compound; space group; system; measured; theory; remark; result
Ta-Ag-Al compound Ta6AgAl; Pm-3; -0.75% biaxial strain in the (001) plane; -; PBEsol; -; density of states within about 0.2 eV of the Fermi level 1.345 states/eV per atom
zirconium hafnium oxide ZrHfO4; P-4m2; +2% biaxial strain in the (001) plane; -; PET-MAD-S 1.6 (machine-learned potential); without LO-TO splitting; top optical phonon 638 cm-1
magnesium zinc oxide Mg2ZnO3; P-3m1; -; -; r²SCAN; -; hole mass (harmonic mean over directions) 1.110 m_e
BiSbSeTe2; R3m; +2.4% uniaxial strain along [0001]; -; PBE+D3(BJ); -; mean transverse strain -0.580 %
GeSi11; Pmm2; -; -; GFN1-xTB (tight binding); -; "hole mass (harmonic mean over directions) 0.287 m_e; shear modulus (Hill average) 45.60 GPa; Young's modulus (Hill average) 115.6 GPa; Poisson's ratio (Hill average) 0.268; Vickers hardness (empirical estimate) 6.885 GPa"
willemite-II Si3N4; I-43d; +0.75% uniaxial strain along [111]; Si3N4 (amorphous): electron mass 0.5 m_e (film, approximate value); GFN1-xTB (tight binding); -; mean electron mass 0.77 m_e
magnesium chromium sulfide MgCr4S6; R-3; -; -; PET-OMat-S (machine-learned potential); -; bulk modulus 57 GPa
copper oxide CuO; P4_2/mmc; -; -; PBEsol; -; "density of states within about 0.2 eV of the Fermi level 0.559 states/eV per atom; mean Fermi velocity 2.967 10⁵ m/s"
thallium magnesium zinc hydride Tl2MgZnH6; Fm-3m; -; -; PET-OMat-S (machine-learned potential); -; "shear modulus (Hill average) 19.89 GPa; Young's modulus (Hill average) 51.92 GPa; elastic constant C11 62.69 GPa; elastic constant C12 35.34 GPa; elastic constant C44 25.56 GPa"
gold gallium antimonide AuGa8Sb; C222; -; -; PET-OMat-S (machine-learned potential); -; energy of formation -0.03 eV/atom
tantalum tungsten oxide TaWO4; P-6m2; +1.5% biaxial strain in the (0001) plane, other dimensions held; -; r²SCAN+SOC; -; density of states within about 0.2 eV of the Fermi level 0.469 states/eV per atom
scandium bismuth oxide ScBiO3; R3c; -; -; mBJ; -; calculated smallest direct gap 4.184 eV
copper indium aluminum oxide Cu2InAlO4; C2/m; +0.8% uniaxial strain along [010]; -; LDA; -; volume 11.5 Å³/atom
zirconium tungsten oxide ZrW3O8; P1; -; -; MS2; -; density of states within about 0.4 eV of the Fermi level 0.397 states/eV per atom
palladium silicide PdSi; Pnma; on the lattice of NiSi; -; PBE; -; density of states within about 0.4 eV of the Fermi level 0.213 states/eV per atom
In3GaP2As2; Cm; -0.8% biaxial strain in the (010) plane; -; WC; -; "energy relative to the unstrained cell 1.194 meV/atom; mean in-plane stress, positive in tension -1.016 GPa"
W-Nb compound W3Nb5; Cmm2; -; -; r²SCAN; -; density of states within about 0.2 eV of the Fermi level 0.882 states/eV per atom
scandium indium gallium oxide Sc2InGaO6; P-3m1; -; -; PBEsol; -; lowest optical phonon at the zone centre (negative if imaginary) 68.92 cm⁻¹
Ni6GaSi; P4/mmm; +2% uniaxial strain along [110]; -; SevenNet-l3i5 (machine-learned potential); -; volume 11.2 Å³/atom
tin antimonide SnSb; P6/mmm; at 6 GPa; -; PET-OMat-S (machine-learned potential); without LO-TO splitting; top optical phonon 152 cm-1
yttrium vanadium oxide YVO3; P6_3/mmc; -; -; PBE; doubtful: it includes the strain energy of another functional's geometry; energy relative to the Pnma structure 92.25 meV/atom
1T-HfSe2; P-3m1; -1% uniaxial strain along [11-20]; unstrained HfSe2 (P-3m1): band gap 1.1 eV; PBE+D3(BJ); -; calculated band gap 0.16 eV
PtNi3SiGe3; Pm; -2.4% biaxial strain in the (001) plane; -; PBEsol; -; "longest distance from Ge to its first shell of neighbours 2.754 Å; strain normal to the (001) plane 2.929 %"
Na2Si2O5; P4/mmm; -; -; SevenNet-l3i5 (machine-learned potential); doubtful: the cell is unstable against strain in DFT; bulk modulus 111 GPa
Ge3HfSn2O9; P4mm; -; -; rVV10; -; volume 13.9 Å³/atom
niobium vanadium nitride NbVN2; P-6m2; -; -; PBEsol; -; energy of formation -1.32 eV/atom
sodium barium bismuth oxide NaBa3BiO6; R-3c; +2% uniaxial strain along [1-100], other dimensions held; -; MACE-MPA-0 (machine-learned potential); -; "energy relative to the unstrained cell 2.513 meV/atom; uniaxial stress, positive in tension 2.196 GPa"
NaLiTa2O6; R3; -; -; r²SCAN; -; mean electron mass 0.92 m_e
SnCSi6; P-42m; -; -; r²SCAN; -; calculated band gap 0.00 eV
lanthanum yttrium aluminum oxide LaYAl2O6; I-42m; -; -; PBE; -; volume 10.8 Å³/atom
Ti8Si5Ge3; P2/m; -; -; PBEsol; -; volume 14.7 Å³/atom
4H-SiC; P63mc; -1.2% biaxial strain in the (0001) plane; unstrained SiC (3C (zinc blende), F-43m): highest zone-centre phonon 797.5 cm⁻¹ (292 K, FTIR reflectance); PBEsol; without LO-TO splitting; top optical phonon 918 cm-1